Simulation summary

| formula | symmetry | case | functional | remark | result | expt. |
|---|---|---|---|---|---|---|
| cubic double perovskite Sr2AlTaO6 | - | at 2.5 GPa | DFT-PBEsol | without LO-TO splitting | highest-frequency Γ mode without LO–TO splitting 874 cm-1 | - |
| scheelite-type YVO4 | I41/a | - | DD-r2SCANH | - | calculated band-gap energy 5.14 eV | YVO4 (zircon, I41/amd): band gap 3.8 eV (single crystal, optical absorption and reflectance) |
| tetragonal K2NbF4 | I4/mmm | - | PET-MAD-S 1.6 (machine-learned potential) | - | lowest zone-center optical phonon frequency (negative if imaginary) -81.86 cm-1 | - |
| tetragonal MgCdZn2O4 | I-42m | - | DFT-PBEsol | without LO-TO splitting | highest-frequency Γ mode without LO–TO splitting 543 cm-1 | - |
| cubic Ti3CrN4 | Pm-3m | - | DFT-r2SCAN | doubtful: the cell and its end members may not have kept one structure | TiN–CrN mixing energy (Fm-3m endmembers as reference) -13.77 meV atom⁻¹ | - |
| orthorhombic Hf2TiZr6Ag3 | Cmmm | +1.5% biaxial strain in the (001) plane | AM05 | - | mean density of states in a window of roughly ±0.4 eV centred on E_F 0.910 states/eV per atom | - |
| orthorhombic TaSi2 | Cmcm | on the lattice of HfSi2 | DFT-PBEsol | - | lowest zone-center optical phonon frequency (negative if imaginary) 40.17 cm-1 | - |
| tetragonal LaMnFePb2 | I-4m2 | - | HSE03 | not the ground state | mean density of states in a window of roughly ±0.2 eV centred on E_F 0.403 states/eV per atom; near-E_F spin polarization -29.31 %; maximum local spin moment 4.404 μB | - |
| trigonal CaSnF6 | P312 | - | PET-OMat-S (machine-learned potential) | - | mean atomic volume 16.2 Å³/atom | - |
| trigonal Al3Ru2 | P-3m1 | - | PET-OMat-S (machine-learned potential) | - | formation energy per atom -0.42 eV/atom | - |
| rhombohedral Al5P2AsSb2 | R3m | - | DFT-r2SCAN | without LO-TO splitting | highest-frequency Γ mode without LO–TO splitting 446 cm-1 | - |
| tetragonal ZrPt8 | I4/mmm | - | DFT-HSE06 | - | mean atomic volume 15.6 Å³/atom | - |